KSbF4 (Pmmn): theory against experiment

Volume. Calculations give 17.65 Å³/atom with r2SCAN. In the lab it is 17.79 Å³/atom (diffraction) and 17.86 Å³/atom (diffraction).